DFT results

We ran GGA-PBEsol on ZrSi₂ [Cmcm, #63] and found that its cell volume per atom is 16 Å³ per atom. Experimentally, ZrSi2 (Cmcm) has a volume of 16.79 Å³/atom (diffraction). We ran r2SCANh on rhombohedral TiF3 [R-3c] and found that its cell volume per atom is 14 Å³ per atom. Measurements on it find a volume of 14.53 Å³/atom (diffraction). We ran PBE+U on orthorhombic Bi₂WO₆ [Pca2₁, #29] and found that its cell volume per atom is 15 Å³ per atom. In experiments on Bi2WO6 (Pca21), the volume is 13.53 Å³/atom (296 K, diffraction). We ran PBE+U on tetragonal zircon BiVO₄ and found that its cell volume per atom is 15 Å³ per atom. When BiVO4 (I41/amd) is measured, the volume is 14.63 Å³/atom (diffraction).